## CdTe (cadmium telluride)
GGA-PBE results
atomic volume: 35.9 A^3/atom
measured: volume 34.01 Å³/atom (diffraction)

## HfTiCN in #123
GGA-PBEsol results
mass per unit volume: 9.730 g/cm3
average distance from each atom to its closest neighbor: 2.201 angstrom
unit-cell edge length a: 3.113 angstrom
unit-cell parameter c: 4.445 angstrom
mean bond length between the Ti site and its 6 nearest neighbours: 2.208 angstrom